DFT results

orthorhombic NiLiAsO4 [No. 74] / r2SCAN+U / volume 9.6 Å³/atom
ferroelectric RDP [No. 43] / r2SCAN+rVV10 / volume 12.9 Å³/atom [experimental value: volume 13.04 Å³/atom (diffraction)]
tetragonal LaB2C2 [No. 127] / r2SCAN+rVV10 / volume 11.6 Å³/atom [experimental value: volume 11.55 Å³/atom (diffraction)]
Fe4O3Br6 [R3m] / PBE / volume 39.7 Å³/atom
tetragonal CuCaN [No. 139] / PBE / volume 16.4 Å³/atom
K2PdS2 [Immm] / r2SCAN+rVV10 / volume 23.6 Å³/atom
monoclinic CoHf2As [No. 11] / r²SCAN / volume 17.0 Å³/atom
BaPd2Bi2 [P4/nmm] / r2SCAN+rVV10 / volume 26.1 Å³/atom
trigonal MoVRbBr6 [No. 156] / r2SCAN+U+rVV10 / volume 33.3 Å³/atom
rhombohedral Fe3Ti2Ge2 [No. 160] / PBE / volume 13.5 Å³/atom
monoclinic KSbO2 [No. 15] / HSE06 / volume 19.6 Å³/atom
NaBaFe4O8 [P-31m] / r2SCAN+U / volume 13.9 Å³/atom
orthorhombic FeScB4 [No. 55] / r²SCAN / volume 8.6 Å³/atom
cubic CdLu2Te4 [No. 227] / r2SCAN+rVV10 / volume 33.7 Å³/atom
triclinic NaYSi2O8H4 [No. 1] / HSE06 / volume 9.5 Å³/atom
Sr2NBr [R-3m] / PBE / volume 25.0 Å³/atom [experimental value: volume 24.37 Å³/atom (diffraction)]